P2O2Te (I4/mmm) / MACE-MPA-0 (machine-learned potential) (remark: without LO-TO splitting) / ω$_{max}$(Γ) 380 cm^-1
BaScSiF (P4/nmm), +1.5% biaxial strain in the (100) plane / r2SCAN meta-GGA / average volume per atom 26 Å³/atom
monoclinic CdHgZn$_{2}$Te$_{2}$Se$_{2}$ (P2) / DFT (PBEsol) (remark: doubtful: the gap is so narrow that the bands may be inverted) / hole eff. mass (directional harmonic avg.) 0.068 m0
Sc6As2PSe3 (C2/m), +2.4% uniaxial strain along [100] / DFT (PBEsol) (remark: without LO-TO splitting) / ω$_{max}$(Γ) 309 cm^-1
trigonal Hf$_{3}$Se$_{4}$Te$_{2}$ (P3m1) / rVV10 / second-order elastic constant C$_{33}$ 42.56 GPa / second-order elastic constant C$_{44}$ 11.27 GPa / Poisson's ratio (Voigt–Reuss–Hill average) 0.237
orthorhombic SrPdPt$_{2}$O$_{6}$ (Cmmm), (100) biaxial strain, ε = +3% / r2SCAN meta-GGA / lattice constant a 7.180 Å / unit cell dimension b 10.72 Å / c-axis lattice parameter 3.316 Å / volumetric mass density 8.850 g/cm^3 / ⟨d$_{NN}$⟩ 2.069 Å / shortest center-to-vertex distance in the Pd coordination polyhedron 2.048 Å
monoclinic Ga$_{4}$SiO$_{8}$ (C2/m) / PET-OMAD-S (machine-learned potential) / average volume per atom 11 Å³/atom
CdZn4Te5 (P3m1) / HSE06 hybrid DFT (remark: doubtful: it includes the strain energy of another functional's geometry) / E$_{form}$ -0.6 eV per atom
zinc-blende MgSe, (001) plane strained biaxially by +1.6%, remaining dimensions unchanged / vdW-DF-C09 / strain energy E$_{s}$ 4.345 meV atom⁻¹ / average in-plane stress (tensile positive) 1.552 GPa
rhombohedral CdSiBr$_{6}$ (R-3) / DD-r²SCANH+SOC / theoretical smallest direct gap 2.794 eV
rhombohedral ordered Zr$_{0.75}$Ti$_{0.25}$F$_{2}$ (R3m) / rVV10 / second-order elastic constant C$_{33}$ 45.45 GPa / second-order elastic constant C$_{44}$ 14.09 GPa / highest phonon frequency at q = 0 for the cell used in the calculation 463.7 cm^-1 / mixing enthalpy with respect to R3m TiF$_{2}$ and R3m ZrF$_{2}$ 11.72 meV atom⁻¹ / Poisson's ratio (Voigt–Reuss–Hill average) 0.228
CaAg2Ga4 (I4/mmm) / PET-MAD-S 1.6 (machine-learned potential) / minimum optical phonon frequency ω$_{min}$ at the Γ point (imaginary modes negative) -48.63 cm^-1
GaAl2P3 (I-4m2), -2% biaxial strain in the (001) plane / PET-MAD-S 1.6+D3(BJ) (machine-learned potential) / average volume per atom 20 Å³/atom
CdZn2Te3 (P3m1), at 1.5 GPa / PBEsol+D3(BJ) / average volume per atom 29 Å³/atom
BaCaMo2O8 (I-4) / DFT (PBEsol) (remark: doubtful) / hole eff. mass (directional harmonic avg.) 2.442 m0
Rb2ZnGeS4 (I-42m, No. 121), on the lattice of Rb2ZnGeSe4 / PET-OMAD-S (machine-learned potential) / minimum optical phonon frequency ω$_{min}$ at the Γ point (imaginary modes negative) 26.74 cm^-1
monoclinic BaSr$_{5}$Ni$_{2}$O$_{8}$ (C2) / DFT (PBEsol) (remark: doubtful) / electron effective mass 2.46 m0
NbSi3C4 (R3m) / OFR2 / E$_{form}$ -0.1 eV per atom
alpha-Hf, (10-10) biaxial strain, ε = -1% / HSE06 hybrid DFT / average volume per atom 23 Å³/atom; vs lab value: unstrained Hf (P63/mmc): volume = 22.38 Å³/atom (diffraction)
Mg2CdZnSeS3 (Pm) / DFT (PBEsol) / average electronic part of the relative permittivity 5.311 / mean long-wavelength refractive index 2.304
hexagonal Cu$_{2}$Zn$_{4}$AlSi (P-6m2), same cell size and shape as Pt$_{2}$Zn$_{4}$AlSi / HSE12s / electronic density of states near the Fermi level (within about 0.2 eV) 0.249 states/eV per atom
orthorhombic TiTaSi$_{4}$ (F222) / PET-OMat-S (machine-learned potential) / E$_{form}$ -0.5 eV per atom
hexagonal ZrN (P-62m) / HSE06 hybrid DFT / average volume per atom 13 Å³/atom; vs lab value: ZrN (Fm-3m): volume = 11.99 Å³/atom (diffraction)
rhombohedral SnGeO$_{3}$ (R3m) / WC / electronic density of states near the Fermi level (within about 0.4 eV) 0.195 states/eV per atom
GeBi2Se4 (R-3m), at 1 GPa / GFN1-xTB (tight binding) / minimum optical phonon frequency ω$_{min}$ at the Γ point (imaginary modes negative) -183.9 cm^-1
rhombohedral SrPtPdZn (R3m) / r2SCAN meta-GGA / minimum optical phonon frequency ω$_{min}$ at the Γ point (imaginary modes negative) 74.72 cm^-1
rhombohedral In$_{2}$Ga$_{5}$P$_{3}$As$_{4}$ (R3m) / HSE06 hybrid DFT / theoretical smallest direct gap 1.379 eV
hexagonal CuCNTe (P6$_{3}$mc) / r2SCAN meta-GGA / E$_{form}$ 0.3 eV per atom
monoclinic BiBr2Ca4P (P2/m, no. 10) / HSE06 hybrid DFT / theoretical electronic band gap 1.3 eV
trigonal TiSnS$_{2}$Te$_{2}$ (P3m1), same cell size and shape as ZrSnS$_{2}$Te$_{2}$ / rVV10 / theoretical electronic band gap 0.0 eV
monoclinic Zn$_{5}$Ge (C2/m), same cell size and shape as Pd$_{5}$Ge / DFT (PBEsol) / electronic density of states near the Fermi level (within about 0.2 eV) 0.315 states/eV per atom
cubic CaAgRhH$_{6}$ (F-43m), uniaxial strain ∥ [001]: +1.5% / DFT (PBEsol) / minimum optical phonon frequency ω$_{min}$ at the Γ point (imaginary modes negative) -147.8 cm^-1 / average electronic part of the relative permittivity 5.932 / mean long-wavelength refractive index 2.436 / birefringence (n$_{e}$ − n$_{o}$) 0.009